A P_C center in Ti2AlC MAX phase (substituted fraction x = 1/8) was studied in DFT (LDA) (remark: doubtful: it includes the strain energy of another functional's geometry), where its substitution energy equals 0.90 eV. Hf substituting for Zr in TiZrCN (R3m) (1 in 7) was studied in MACE-MPA-0 (machine-learned potential), where its substitution energy equals -0.34 eV. A 2D sheet of Hf2ZrS3Se3 was studied in DFT-PBEsol, where its IP equals 5.75 eV. a (100)-oriented orthorhombic MgSiN2 surface (5.3-Å-thick slab) was studied in DFT-PBE, where its IP equals 4.82 eV. A C_N center in α-GaN (substituted fraction x = 1/18) was studied in SevenNet-0+D3(BJ) (machine-learned potential), where its substitution energy equals 3.01 eV. Within PET-OMAD-S (machine-learned potential), ordered In0.5Ga0.5Sb (No. 156) is found to have a bulk elastic modulus of 44 GPa. Within DFT-PBE, Li4BaSe2I2 (No. 123) is found to have a cell parameter a of 4.861 angstrom and a unit-cell edge length c of 11.68 angstrom. Within PET-OMAD-S (machine-learned potential), a Zr_Nb center in γ′-NbCo3 (substituted fraction x = 1/8) is found to have a substitution energy of 0.04 eV. Within DFT (LDA), a (001)-oriented ordered Ge0.5Si0.5O2 surface (No. 113) (16.7-Å-thick slab) (remark: doubtful: it includes the strain energy of another functional's geometry) is found to have a surface formation energy of 2.97 J m-2. A 2D sheet of tungstenite (WS2) (No. 194) (3-layer slab) was studied in rev-vdW-DF2, where its conduction band minimum below the vacuum level equals 4.22 eV. Measurements on WS2 (R3m) find an electron affinity of 3.62 eV (film, 1 layer, inverse photoemission with UPS). The (110) surface of Li3Cl2I (I4/mmm) (8.2 Å film) was studied in DFT (r2SCAN) (remark: doubtful), where its mean nearest-neighbour distance equals 2.525 angstrom and its shortest nearest-neighbor distance equals 2.376 angstrom. A 2D sheet of 2H-SnS2 (2-layer slab) was studied in LDA (VWN) (remark: doubtful: it includes the strain energy of another functional's geometry), where its cleavage energy equals 0.18 J m-2. The (010) surface of AlMo (Cmmm) (8.7 Å film) was studied in DFT-PBE, where its work function Φ equals 4.26 eV. A sheet of CdHgBr4 (C2/m) (2 layers) was studied in PBEsol+D3, where its conduction band minimum below the vacuum level equals 4.91 eV. Zn3SnTe4 (Pm-3m) was studied in DFT-PBEsol, where its formation energy from the elements equals -0.16 eV per atom. ordered Ba0.5Sr0.5Zr0.5Ti0.5O3 (No. 82) was studied in DFT-PBEsol, where its average electron effective mass equals 0.66 m_0. Within DFT-PBE, the (100) surface of SnPtTe4 (C2/m) (21.9 Å film) (remark: doubtful: it includes the strain energy of another functional's geometry) is found to have a surface formation energy of 0.02 J m-2. P substituting for Se (site 2 of 4) in W3MoSe8 (P-6m2) (1 in 32) was studied in rVV10, where its substitution energy equals 1.02 eV. Within DFT-PBE, a Fe_Al center in AlBN2 (No. 156) (doped at 1 in 9, biaxially strained by -1.6% in the (0001) plane) is found to have a total spin moment ms of the cell of 5 Bohr magnetons and a maximum atom-resolved spin moment of 3.349 Bohr magnetons. A Ta_i⁰ center in Ta2O5 (No. 65) (28-atom supercell) was studied in DFT-PBEsol, where its calculated largest gap near EF equals 1.935 eV and its calculated energy of the lowest unoccupied state relative to the highest occupied state equals 0.000 eV. As measured, undoped Ta2O5 (phase not stated) has a band gap of 4.2 eV (300 K). Within SevenNet-0 (machine-learned potential), the (0001) surface of Fe2S3 (R-3c) (7.0 Å film) is found to have a surface formation energy of 0.29 J m-2. Within DFT (LDA), a 2D sheet of ordered GaTe0.5Se0.5 (No. 160) (3-layer slab) (remark: doubtful) is found to have an IP of 5.35 eV. a (0001)-oriented Ti surface (No. 191) (6.5-Å-thick slab) was studied in DFT (r2SCAN), where its work function Φ equals 3.38 eV. Measurements on Ti (hcp, P63/mmc) find a work function of 4.45 eV ((0001) face). Within r²SCAN+rVV10, a Vac_Ta⁰ center in TaMoS2Se2 (No. 187) (biaxially strained by -3% in the (0001) plane (ordered-cell indices), supercell of 24 atoms, chemical potentials of the pure elements) (remark: doubtful: it includes the strain energy of another functional's geometry) is found to have a formation energy E_f of 2.90 eV. a (11-20)-oriented ordered Ga0.5Al0.5N surface (No. 156) (9.4-Å-thick slab) was studied in DFT (LDA) (remark: doubtful: it includes the strain energy of another functional's geometry), where its surface formation energy equals 2.29 J m-2. a (100)-oriented alpha-WO3 surface (No. 130) (5.3-Å-thick slab) was studied in DFT (LDA), where its IP equals 8.46 eV. Within DFT (r2SCAN), a Vac_Ga⁰ center in calcite-type GaBO3 (40-atom supercell) is found to have a total spin moment ms of the cell of 3 Bohr magnetons and a maximum atom-resolved spin moment of 0.227 Bohr magnetons. A Vac_Si⁰ center in WSiC2 (No. 186) (32-atom host supercell, chemical potentials taken from the elemental phases) was studied in DFT-PBEsol, where its formation energy E_f equals 4.17 eV. Within PBE+D3, a Vac_Ga⁰ center in a sheet of ordered In0.5Ga0.5S (36-atom supercell) (remark: doubtful: the smearing may have much effect on the result) is found to have a total spin moment ms of the cell of 0.000 Bohr magnetons and a maximum atom-resolved spin moment of 0.000 Bohr magnetons. ordered PbCd1.5Hg0.5SeTe2 (No. 8) was studied in DFT (r2SCAN), where its formation energy from the elements equals -0.48 eV per atom. ordered TiGa0.5Al0.5 (No. 47) was studied in PET-OMAD-S (machine-learned potential), where its bulk elastic modulus equals 114 GPa. Within r²SCAN+SOC, the (101) surface of PtPb4 (P4/nbm) (6.7 Å film) (remark: doubtful) is found to have a N(E) within ~0.2 eV of EF of 0.347 states/eV per atom.